1. orthorhombic ZrCuNaS₃ (space group Cmcm): HSE06 hybrid DFT calculated electronic band gap 1.38 eV; vs experiment: band gap = 1.4 eV (powder, diffuse reflectance)